First-principles data

| formula | space group | system | theory | remark | result | expt. |
|---|---|---|---|---|---|---|
| rhombohedral NaO₂Sc | R3̄m | - | DFT (PBEsol) | doubtful: the cell is unstable against strain in DFT | elastic constant C11 199.5 GPa; elastic constant C12 55.27 GPa; elastic constant C13 33.07 GPa; elastic constant C33 288.9 GPa; elastic constant C44 -29.47 GPa | - |
| orthorhombic AgPS | Pnma | external pressure of 2 GPa | DFT (r2SCAN) | - | average volume per atom 20 Å3/atom | - |
| cubic CaO₁₂Zn₇ | Im3̄ | biaxial ε∥ = +1%, (001) plane | DFT (PBEsol) | - | DOS within ~0.4 eV of EF 0.857 states/eV per atom; E_strain 1.042 meV/atom; half-trace of the in-plane stress tensor (compression negative) 1.678 GPa | - |
| C16H10ZnN4O2 | P-1 | at 2 GPa | DD-RSH-CAM | - | calculated band gap Eg 4.4 eV | - |
| monoclinic In₃NiPt | P2/m | - | mBEEF | doubtful: it includes the strain energy of another functional's geometry | E_f -0.4 eV per atom | - |
| triclinic HgSe₂SnTe₂Zn₂ | P1 | - | hybrid DFT (HSE06) | - | calculated band gap Eg 1.2 eV | - |
| C4H4N8 | P21/c | at 1 GPa | HSE06+D3 | - | longest center-to-vertex distance in the H coordination polyhedron 1.076 Å; (V − V0)/V0 -6.141 % | - |
| DyGaH4F2 | I4/mmm | - | hybrid DFT (HSE06) | - | net magnetic moment μ 0.6 μB/atom | - |
| trigonal S₄Se₆Sn₄V | P3m1 | - | DFT (LDA) | doubtful: it includes the strain energy of another functional's geometry | E_f -0.4 eV per atom | - |
| rhombohedral Cd₂Hg₂MgS₅ | R3m | external pressure of 6 GPa | DFT (PBEsol) | - | direction-averaged hole mass mh (harmonic mean) 0.220 m_e | - |
| rhombohedral Cu₂MnPt₂ | R3̄m | - | DFT (PBEsol) | not the ground state | elastic constant C13 127.8 GPa; elastic constant C33 316.7 GPa; elastic constant C44 56.84 GPa; max. atomic spin moment ms 3.211 μB; Poisson's ratio (Hill) 0.322; longitudinal sound speed in the polycrystalline material 4.498 km/s | - |
| hexagonal CW | P6̄m2 | - | HISS | - | incompressibility 451 GPa | bulk modulus = 397 GPa (powder, synchrotron XRD in a diamond anvil cell) |